| Formula | Space group | Case | Functional | Remark | Result | measured |
|---|---|---|---|---|---|---|
| MgLi$_{6}$Si$_{2}$ | P3m1, No. 156 | - | DFT-PBE | - | volume 15.4 Å³/atom | - |
| LaCoBr | P-3m1 | - | DFT-r2SCAN | - | formation energy -1.07 eV/atom | - |
| Mo$_{2}$SnO$_{8}$ | P$\bar{3}$m1, No. 164 | - | r²SCAN+rVV10 | - | calculated least direct gap 4.18 eV | - |
| Sn$_{2}$InCsBr$_{6}$ | Pmc2$_{1}$, No. 26 | - | r²SCAN+rVV10 | - | formation energy -1.05 eV/atom | - |
| LiBaP7 | P-1 | - | DFT-r2SCAN | - | formation energy -0.50 eV/atom | - |
| Zr$_{2}$N$_{2}$Te | I4/mmm, No. 139 | compare: structure | DFT (LDA) | - | volume in LDA 16.55 Å³ per atom; formation energy in LDA -1.594 eV per atom | - |
| alpha-LiAlO2 | R-3m | - | r²SCAN0 | - | volume 7.8 Å³/atom | LiAlO2 (P41212): volume = 10.52 Å³/atom (diffraction) |
| Ti$_{6}$Cd$_{13}$LiCl$_{38}$ | R$\bar{3}$, No. 148 | - | DFT-r2SCAN | - | volume 25.0 Å³/atom | - |
| Th$_{2}$K$_{5}$F$_{13}$ | Amm2, No. 38 | - | an optimally tuned hybrid (PBE-based, with a spin-orbit correction) | - | calculated excess of the least direct gap over the band gap, by the optimally tuned hybrid 0.00 eV | - |
| K$_{2}$Cu$_{2}$CdC$_{6}$N$_{6}$ | C2/m, No. 12 | - | PBEsol, on the structure from r²SCAN | - | electronic permittivity in PBEsol 2.82 | - |
| Ta2TeS4 | P-3m1 | - | r²SCAN+rVV10 | - | density 6.71 g/cm³; energy above competing phases 90 meV/atom; cohesive energy 5.44 eV/atom; states at Fermi level 0.70 per eV per atom | - |
| Ni$_{2}$LiSi | Fm$\bar{3}$m, No. 225 | - | DFT (LDA) | - | formation energy -0.59 eV/atom | - |
| wurtzite LiBr | P63mc | - | DFT-PBE | - | density 2.81 g/cm³; energy above competing phases -1070 meV/atom; cohesive energy 3.07 eV/atom | LiBr (Fm-3m): density = 3464 kg/m³ (298 K), cohesive energy = 3.25 eV per atom (from formation heats) |
| Tl$_{3}$OI | R$\bar{3}$, No. 148 | - | r²SCAN+rVV10 | - | calculated band gap 0.88 eV | - |
| iron(III) oxide-hydroxide (FeO(OH)) | Pca2$_{1}$, No. 29 | - | r²SCAN+U | - | volume 8.0 Å³/atom | FeO(OH) (Cmc21): volume = 9.31 Å³/atom (diffraction) |
| antimony telluroiodide (SbTeI) | C2/m, No. 12 | - | optB86b-vdW | - | volume 35.3 Å³/atom | volume = 34.63 Å³/atom (diffraction) |
| MnVO3 | Pna21 | - | DFT-HSE06 | - | band gap by HSE06 1.27 eV | - |
| AlNiF$_{5}$ | Immm, No. 71 | - | r²SCAN+U | - | calculated least direct gap 4.79 eV | - |
| RuIr$_{2}$Si | I4/mcm, No. 140 | - | DFT-r2SCAN | - | density 15.68 g/cm³; energy above competing phases 143 meV/atom; cohesive energy 6.61 eV/atom; states at Fermi level 0.87 per eV per atom | - |
| BaHgC$_{2}$O$_{6}$ | P2$_{1}$/c, No. 14 | - | DFT-r2SCAN | - | electronic permittivity by r2SCAN 2.82 | - |
| HfNaCsCl$_{6}$ | F$\bar{4}$3m, No. 216 | - | r²SCAN+rVV10 | - | centre of the filled Cs p states -5.80 eV; height of the Cl p band's lower edge above the Cs p band's upper edge 2.68 eV | - |
| CsIrO4 | Ima2 | - | r²SCAN+rVV10 | - | density 5.71 g/cm³; energy above competing phases 116 meV/atom; cohesive energy 4.23 eV/atom | - |
| Li$_{6}$NIBr$_{2}$ | C2/m, No. 12 | - | DFT-r2SCAN | - | volume 19.9 Å³/atom | - |
| NaRbS | P4/nmm, No. 129 | - | r²SCAN+rVV10 | - | density 2.86 g/cm³; energy above competing phases -47 meV/atom; cohesive energy 2.98 eV/atom | - |
| VNbF$_{6}$ | R$\bar{3}$, No. 148 | - | DFT-HSE06 | - | calculated least direct gap 1.54 eV | - |
| In$_{5}$Au$_{8}$Dy$_{3}$ | Pm$\bar{3}$m, No. 221 | - | DFT-PBE | 4f moments left out | net magnetic moment 0.00 μB/atom | - |
| MnSbS$_{2}$Br | C2/m, No. 12 | - | r²SCAN+rVV10 | - | spin polarisation of a current along its best direction 0.0 %; largest altermagnetic splitting 0.00 eV; mean altermagnetic splitting 0.000 eV | - |
| CuLi$_{2}$BN$_{2}$ | P$\bar{3}$m1, No. 164 | - | DFT-r2SCAN | - | formation energy -0.61 eV/atom | - |
| BeYB$_{4}$ | Pbam, No. 55 | - | DFT-r2SCAN | - | density 4.13 g/cm³; energy above competing phases 75 meV/atom; cohesive energy 5.92 eV/atom; states at Fermi level 0.10 per eV per atom | - |
| perovskite yttrium chromite | - | - | r²SCAN+U | - | largest atomic moment 2.38 μB; magnetisation 0.00 T; lead of parallel spins over the best other order -25 meV per magnetic atom | ordered moment = 2.96 μB (for Cr, 4.2 K) |
| NbAlRa$_{2}$O$_{6}$ | Fm$\bar{3}$m, No. 225 | - | DFT-HSE06 | - | calculated least direct gap 4.50 eV | - |
| Ta4AlC3 | P63/mmc | - | DFT-PBE | - | net magnetic moment 0.00 μB/atom | - |